HISS run on Au-In-Sn compound Au2InSn (R3m), (11-20) slab, 4.0 Å film (remark: doubtful) finished: density of states N(E) averaged over approximately EF ± 0.2 eV = 0.382 states/eV per atom
vdW-DF2 run on In4GaAsSb4 (Imm2) finished: calculated HOMO-LUMO gap = 0.000 eV
PBEsol+DMFT run on La-Ta-Fe compound LaTa2Fe3 (P4/mmm) finished: largest paramagnetic-state d-shell local moment at long times = 0.391 Bohr magnetons, largest unscreened (instantaneous) d-shell local moment = 1.757 Bohr magnetons, quasiparticle mass enhancement = 1.466
PBEsol+DMFT run on silver manganese fluoride Ag3MnF7 (Cm), (010) slab, 10.6 Å film finished: calculated bandgap energy = 1.83 eV
r²SCAN+SOC run on Ti6VRh5 (Cmmm) finished: density of states N(E) averaged over approximately EF ± 0.4 eV = 0.848 states/eV per atom
vdW-DF2 run on Ba2Mg4Sn3Ge (C222), Au substituting for Mg (site 3 of 3), 1 in 12 (remark: doubtful: it includes the strain energy of another functional's geometry) finished: ΔE_sub = 0.25 eV
r²SCAN+rVV10 run on Hf2Se3Te (Pm) (remark: doubtful: it includes the strain energy of another functional's geometry) finished: heat of formation = -1.40 eV per atom
DFT-PBEsol run on barium hafnium molybdenum oxide Ba2HfMoO6 (Fm-3m), K-for-Ba substitution (K_Ba), 1 in 8 (remark: doubtful) finished: ΔE_sub = 1.46 eV
vdW-DF-C09 run on La4Fe2AlGaC2 (I4/mmm) finished: total magnetic moment per atom = 0.13 μ_B/atom
MS-PBEl run on Hf-Pd-Zn compound HfPdZn2 (F-43m), (110) slab, 6.7 Å film (remark: doubtful: it includes the strain energy of another functional's geometry) finished: surface energy σ = 1.53 J/m2
MS-B86bl run on L12 VRh3, Cr-for-Rh substitution (Cr_Rh), 1 in 24 finished: density of states N(E) averaged over approximately EF ± 0.4 eV = 0.657 states/eV per atom, spin polarisation in the vicinity of the Fermi level = -6.44 %, total spin magnetic moment of the cell = 1.587 Bohr magnetons, largest single-site spin moment (m_max) = 2.300 Bohr magnetons
hybrid DFT (HSE06) run on magnesium mercury zinc selenide Mg2HgZnSe4 (I-42m) finished: heat of formation = -1.00 eV per atom
hybrid DFT (HSE06) run on Sr2CrN3 (P-1), (001) surface, 12.1 Å film finished: calculated Eg^dir = 2.337 eV
hybrid DFT (HSE06) run on Ca3Ga3Si2TaO14 (P321) finished: calculated widest band gap in the vicinity of the Fermi level = 5.881 eV, calculated HOMO-LUMO gap = 5.881 eV
DFT (LDA) run on Zr3N2S (P63/mmc), C-for-S substitution (C_S), 1 in 6 (remark: doubtful: it includes the strain energy of another functional's geometry) finished: ΔE_sub = 3.31 eV
DFT (LDA) run on Bi2Te2Se (P21/m) finished: calculated Eg^dir = 0.431 eV; vs measured: Bi2Te2Se (kawazulite, rhombohedral tetradymite-type, R-3m): band gap 0.3 eV (single crystal, 295 K, infrared reflectance with Kramers-Kronig analysis)
SCAN+rVV10 run on RaCoO6At (11-20) (P312), 5.2 Å film finished: calculated Eg^dir = 0.807 eV
PET-OMat-S (machine-learned potential) run on La-Pd-Ga-Sn compound La2Pd3Ga4Sn (P-4m2), neutral La-on-Ga antisite (La_Ga) (site 3 of 3), 30-atom cell, from the pure elements finished: ΔEf = 1.52 eV
SCAN+rVV10 run on magnesium manganese iodide Mg2MnI6 (P-31m) finished: average volume per atom = 34.1 Å^3/atom
HSEsol run on Ti-Nb-Ir compound Ti4Nb4Ir (I4/mmm), (110) slab, 13.6 Å film (remark: doubtful: it includes the strain energy of another functional's geometry) finished: surface energy σ = 2.42 J/m2
DFT (LDA) run on WMo3Se8 (P-6m2), P substituting for Se (site 3 of 4), 12.5% P (remark: doubtful) finished: total spin magnetic moment of the cell = 0.201 Bohr magnetons, largest single-site spin moment (m_max) = 0.091 Bohr magnetons
SevenNet-0 (machine-learned potential) run on Pd-Ni compound Pd5Ni2 (I4/mmm) (remark: without LO-TO splitting) finished: maximum zone-center phonon frequency (no LO-TO splitting) = 228 cm^-1
hybrid DFT (HSE06) run on RbSnCl2I (P-1) finished: average volume per atom = 39.1 Å^3/atom
vdW-DF2 run on Pb2CdSeTe2 (Imm2) finished: density of states N(E) averaged over approximately EF ± 0.2 eV = 0.113 states/eV per atom